Computed values

K2NaSbCl6 (Fm-3m) | DFT (PBEsol) | volume 29.5 Å³ per atom
NiFe₂O₄ (Fd3̄m), at 5 GPa | rigid-ion Morse (force field) | volume 10.0 Å³ per atom
TaVS₅ (Cmcm), at 6 GPa | rev-vdW-DF2 | volume 22.5 Å³ per atom
TiNiAl (Amm2), +1% uniaxial strain along [010] | PET-OMat-S (machine-learned potential) | volume 14.1 Å³ per atom
ordered Mg₀.₅Zn₀.₅O (Ama2) | DFT (PBE) | volume 12.8 Å³ per atom
Ga2Al3P5 (I-4m2), at 4.5 GPa | GFN1-xTB (tight binding) | volume 20.6 Å³ per atom
Y₂Sc₂AlN₅ (Cm) | DFT (PBEsol) | volume 12.1 Å³ per atom
MgSnO2 (Pm), at 5 GPa | PBE+D3(BJ) | volume 14.3 Å³ per atom
TaMoSe₄ (P6̄m2) | vdW-DF-cx | volume 20.7 Å³ per atom
YSc₂N₃ (C2/m), +0.75% uniaxial strain along [010] | DFT-LDA | volume 12.0 Å³ per atom
MnNbGa₂ (Pmn2₁) | PET-OMat-S (machine-learned potential) (remark: not the ground state) | volume 15.3 Å³ per atom
ordered Mg₀.₅Zn₀.₅S (Cm), -1.2% biaxial strain in the (001) plane | DFT (PBEsol) | volume 20.5 Å³ per atom
ordered Sn₀.₂Si₀.₈C (P3m1), +0.5% biaxial strain in the (11-20) plane | DFT (PBE) | volume 11.7 Å³ per atom
α-quartz SiO₂ (P3₂21) | DFT (PBE) | volume 13.4 Å³ per atom; vs observed: volume 12.55 Å³/atom (diffraction)
BaSrFeBiO₆ (F4̄3m), +1% uniaxial strain along [110] | PET-OMat-S (machine-learned potential) (remark: not the ground state) | volume 14.4 Å³ per atom
Rb₂Cs₂Se₃S₃ (Cm) | PBE+D3(BJ) | volume 33.3 Å³ per atom
ordered NiGe₀.₅Si₀.₅ (Pmm2), +1% biaxial strain in the (001) plane | PET-OMat-S (machine-learned potential) | volume 12.6 Å³ per atom
zinc-blende BP (F4̄3m) | DFT (PBE) | volume 11.8 Å³ per atom; vs observed: volume 11.68 Å³/atom (diffraction)
La₃Ni₂B₂N₃ (I4/mmm), +1.2% biaxial strain in the (001) plane | DFT (PBEsol) | volume 13.9 Å³ per atom; vs observed: unstrained La3Ni2B2N3 (I4/mmm): volume 14.30 Å³/atom (diffraction)
In₆AlAs₇ (Cm) | DFT (PBEsol) | volume 27.3 Å³ per atom
SrHfO₃ (Pm3̄m), at 20 GPa | SevenNet-l3i5 (machine-learned potential) | volume 12.9 Å³ per atom
B2 FeCo (Pm-3m) | SevenNet-0 (machine-learned potential) | volume 11.5 Å³ per atom; vs observed: volume 11.66 Å³/atom (diffraction)
TiO₂-II (Pbcn) | Buckingham (force field) | volume 10.0 Å³ per atom; vs observed: TiO2 (P42/mnm): volume 10.39 Å³/atom (300 K, diffraction)
PtTe₂ (P3̄m1) | DFT-LDA | volume 24.2 Å³ per atom; vs observed: volume 24.43 Å³/atom (diffraction)
HfZrC2 (R-3m) | PET-MAD-S 1.6 (machine-learned potential) | volume 12.8 Å³ per atom
YInB₂N₄ (Cm) | r2SCAN+rVV10 | volume 12.1 Å³ per atom
InPS₄ (I4̄), -0.75% biaxial strain in the (100) plane | MACE-MPA-0 (machine-learned potential) | volume 25.2 Å³ per atom; vs observed: unstrained InPS4 (I-4): volume 23.87 Å³/atom (diffraction)
CeRhCd₂In₃ (P4̄m2), +3% biaxial strain in the (100) plane | PET-OMat-S (machine-learned potential) | volume 24.8 Å³ per atom
anatase HfO₂ | PET-OMat-S+D3(BJ) (machine-learned potential) | volume 14.0 Å³ per atom; vs observed: HfO2 (P21/c): volume 11.53 Å³/atom (diffraction)
CoPtNi (P3m1), -0.75% uniaxial strain along [11-20] | EAM (force field) | volume 12.2 Å³ per atom
Ruddlesden–Popper Sr3Ti2O7 (I4/mmm), -1% biaxial strain in the (001) plane | rigid-ion Morse (force field) | volume 13.0 Å³ per atom; vs observed: unstrained Sr3Ti2O7 (I4/mmm): volume 12.92 Å³/atom (diffraction)
ScTi₃C₄ (Cmmm), -1.5% biaxial strain in the (010) plane | GFN1-xTB (tight binding) | volume 9.8 Å³ per atom